First-principles data

zinc-blende ZnS (space group No. 216), temperature: 300 / DFT-HSE06 / phonon thermal conductivity along c at 300 K from Boltzmann transport calculations with the HSE06 hybrid functional 35.39 W m-1 K-1 [lab value: thermal conductivity 27 W/(m K) (300 K)]
hexagonal Dy9S8F11 (space group No. 194) / r2SCAN+rVV10 / shear modulus 60 GPa / elastic modulus 153 GPa
CuAlGeSiAs4 (space group I-4) / DFT-r2SCAN / average volume per atom 21.6 Å³/atom
Ni3Ga2SbO8 (space group R-3m), double counting: following, bands: r2scan, kelvin: 600, wavelength: 5000 / r2SCAN+DMFT at 600 K with no U on the anions, paramagnetic, from the conductivity under 0.5 eV / DMFT plasma energy from the partial conductivity sum rule with a cutoff of 0.5 eV 2.17 eV
lime (CaO), wavelength: 193, thickness: 2000, diameter: 50, bias: 3, gap: HSE06, bands: semilocal / a photodiode's simulation (drift-diffusion, with HSE06's gap and AMSET on r2SCAN's bands) / photodiode 3 dB bandwidth 4.67 GHz / quantum efficiency under 193 nm illumination 100 % / bandwidth-efficiency product (BEP) 4.67 GHz / saturation current density J_sat 460.3 A/cm²
Cs2Rb3KTa2O8 (space group R3) / PBE0 / average volume per atom 24.4 Å³/atom
Sc2SbTe (space group P63/mmc) / DFT-r2SCAN / theoretical density 5.51 g/cm³ / formation energy ΔE_cp relative to the most competing phases -13 meV/atom / cohesive energy E_c 4.49 eV/atom / DOS at E_F 0.63 per eV per atom
trigonal Hf3C2O(0001) surface (space group No. 164) / DFT-r2SCAN / workfunction 4.33 eV
orthorhombic Ti2Nb3Cd5 (space group No. 38) / DFT-r2SCAN / magnetic moment 0.00 μB per atom
orthorhombic La2Ta3O8S2 (space group No. 58) / DFT-HSE06 / calculated minimum direct energy gap 1.84 eV / bandgap calculated with spin–orbit coupling (SOC) 1.81 eV
cubic MnCoNi6 (space group No. 225) / DFT-r2SCAN / theoretical density 8.89 g/cm³ / formation energy ΔE_cp relative to the most competing phases 3 meV/atom / cohesive energy E_c 4.57 eV/atom / DOS at E_F 0.84 per eV per atom
orthorhombic ScIn2S4 (space group No. 74), temperature: 700, phases: crystal / r2SCAN+rVV10 / volume of the crystal at 700 K from ab initio molecular dynamics 23.77 Å³/atom
VW2B6 (space group R-3m) / r2SCAN+rVV10 / formation energy per atom -0.50 eV/atom
hexagonal LaPtSb (space group No. 186) / DFT-r2SCAN / theoretical density 9.89 g/cm³ / cohesive energy E_c 5.39 eV/atom / DOS at E_F 0.208 per eV per atom
rhombohedral CuBe2CoO4 (space group No. 166) / r2SCAN+U / formation energy per atom -2.04 eV/atom
cubic PtGeS (space group No. 198) / DFT-HSE06 / HSE06 minimum same-k energy spacing from the lowest conduction band to the next near the conduction band minimum (up to 5 eV) 0.03 eV
cubic RbCuTeS3 (space group No. 198) / r2SCAN+rVV10 / average volume per atom 29.9 Å³/atom
monoclinic Cs6TlGaSb4 (space group No. 8) / DFT-r2SCAN / bulk elastic modulus 11 GPa
baddeleyite-type TiO2 (space group P21/c) / G₀W₀@r2SCAN / calculated minimum direct gap minus fundamental gap from G0W0, excluding exciton binding 0.05 eV
orthorhombic C4H11NBr2 (space group No. 62) / r2SCAN+rVV10 / average volume per atom 10.5 Å³/atom [lab value: volume 10.80 Å³/atom (115 K, diffraction)]
willemite-II Si3N4 / DFT-r2SCAN / calculated minimum direct energy gap 4.91 eV [lab value: Si3N4 (Fd-3m): band gap 4.85 eV (powder, soft X-ray emission and absorption)]
Ag2NiO3 (space group Cm), (13-1) surface, no spin / DFT-r2SCAN (remark: may be polar) / specific surface energy 0.59 J m-2
tetragonal MgCdZnAs2(110) surface (space group No. 142) / DFT-r2SCAN / specific surface energy 0.57 J m-2
In4GaP5 (space group C2) / DFT-HSE06 / formation energy per atom -0.36 eV/atom